Y₄Co₂Pt₂BC in I4/mmm by AM05 -> density of states within about 0.4 eV of the Fermi energy 0.613 states/eV per atom
Sr2CN2F2 in P-3m1 by optB88-vdW -> atomic volume 16.9 Å³ per atom
VGa intermetallic in Cmcm, on the lattice of TaGa by PBEsol+DMFT -> largest screened d-shell local moment in the paramagnetic phase 0.485 Bohr magnetons, largest instantaneous d-shell magnetic moment 2.091 Bohr magnetons, QP mass enhancement 1.600
HfAsSb in P4/nmm by PBEsol (remark: without LO-TO splitting) -> ω_max(Γ) 220 cm⁻¹
ZnS in P3m1, +1.6% biaxial strain in the (0001) plane by r2SCAN -> perpendicular strain ε_⊥ along the (0001) normal -0.948 %
two-layer pseudowollastonite (monocalcium silicate), +2.4% uniaxial strain along [001], other dimensions held by PBEsol -> calculated E_g 4.62 eV
Cu₂ZnGeTe₄ in I-4, -1% uniaxial strain along [100] by HSE06 -> calculated E_g 0.54 eV
strontium diiodide in P-62m, on the lattice of BaI2 by DD-RSH-CAM+SOC -> calculated E_g 4.52 eV
NaAlAsH in P63mc by r2SCAN (remark: without LO-TO splitting) -> ω_max(Γ) 1675 cm⁻¹
silver magnesium gallium selenide (AgMg₂GaSe₄) in I-42m by LDA -> atomic volume 24.4 Å³ per atom
Y₂Pt₂Zn intermetallic in Immm by TPSS -> density of states within about 0.2 eV of the Fermi energy 0.666 states/eV per atom
Mo₂RhCu intermetallic in Pmmm, on the lattice of Mo2RhPt by PBEsol+SOC -> calculated E_g 0.00 eV
lithium hexafluorotitanate in P-31m by LDA (remark: doubtful: it includes the strain energy of another functional's geometry) -> formation energy -3.47 eV atom⁻¹
InAl₄P₃As₂ in Imm2, -2.4% biaxial strain in the (001) plane by PBEsol (remark: without LO-TO splitting) -> ω_max(Γ) 454 cm⁻¹
zinc cadmium phosphide (ZnCdP₄) in Pc by r2SCAN -> formation energy -0.25 eV atom⁻¹
Cs₃LuBrCl₅ in P1 by HSE06 -> formation energy -2.27 eV atom⁻¹
Ta4Rh in I4/m by HSE06 -> density of states within about 0.2 eV of the Fermi energy 0.523 states/eV per atom
PbCd₄SeTe₄ in I4/mmm by PBEsol -> calculated E_g 0.00 eV
HfTiSe₂Te₂ in P3m1 by r2SCAN -> density of states within about 0.2 eV of the Fermi energy 0.264 states/eV per atom
calcium silver magnesium silicide (CaAgMgSi₂) in I-4m2 by PBEsol -> atomic volume 19.4 Å³ per atom
KLiAgVTe₄ in I-4 by LDA (remark: doubtful: the gap is so narrow that the bands may be crossed or inverted) -> calculated E_g 0.05 eV
CoPd₃ intermetallic in P4/mmm, +1% biaxial strain in the (001) plane by r2SCAN -> density of states within about 0.2 eV of the Fermi energy 0.942 states/eV per atom, average v_F 3.835 10⁵ m/s, spin polarisation in the vicinity of the Fermi level -62.84 %, max. atomic spin moment m_s 2.247 Bohr magnetons, average in-plane stress (tensile positive) 1.944 GPa [measured: unstrained CoPd3 (alloy, Fm-3m): ordered moment 2 μB (for Co, neutron diffuse scattering)]
gold(III) phosphate in I-4 by r2SCAN -> electron effective mass m* 3.46 m0
Cd2AsCl in I-42d by PET-OMAD-S (machine-learned potential) (remark: without LO-TO splitting) -> ω_max(Γ) 246 cm⁻¹